hexagonal HfTiCu₄Al₂ (P6̄m2)
functional: r²SCAN
volume per atom: 14.4 A^3/atom

monoclinic Pb₃SSe₂ (C2/c)
functional: LDA
volume per atom: 26.2 A^3/atom

tetragonal PtAu₂Zn (P4/mmm)
functional: rMS-RPBEl
volume per atom: 15.6 A^3/atom

cubic PtPdNi₄ (F4̄3m)
functional: GGA-PBEsol
volume per atom: 11.9 A^3/atom

cubic NiCu₇ (Fm3̄m)
functional: HSE
volume per atom: 11.7 A^3/atom

AgCuIn4 (P4/mmm)
functional: r²SCAN+D3(BJ)
volume per atom: 21.9 A^3/atom

rhombohedral Ta₃W₂ (R3̄m)
functional: r²SCAN
volume per atom: 17.1 A^3/atom

AuInTe2 (I-42d)
functional: HSE
volume per atom: 33.2 A^3/atom

2H-cuprous aluminate, at 4 GPa
functional: r²SCAN
volume per atom: 9.7 A^3/atom
experiment: CuAlO2 (P63/mmc) at ambient pressure: volume = 9.99 Å³/atom (diffraction)

Mn2Fe3 (Fmmm), at 12 GPa
functional: HSE
remark: doubtful: the cell isn't fully relaxed
volume per atom: 11.3 A^3/atom

tetragonal ZrNbMn₂ (P4/mmm)
functional: GGA-PBEsol
volume per atom: 14.7 A^3/atom

TiTaRuAl (Pmmm)
functional: GGA-PBEsol
volume per atom: 15.2 A^3/atom